At the DFT (PBEsol) level, PtMn3Nb2 (space group No. 194) shows a formation energy per atom of -0.34 eV per atom. In experiments on unstrained C2N2S2Se (Pnma), the volume is 20.39 Å³/atom (diffraction). According to MACE-MPA-0+D3(BJ) (machine-learned potential), C2N2S2Se (space group No. 62) (+2.4% biaxial strain parallel to (001)) has a V/N of 20.3 Å^3/atom.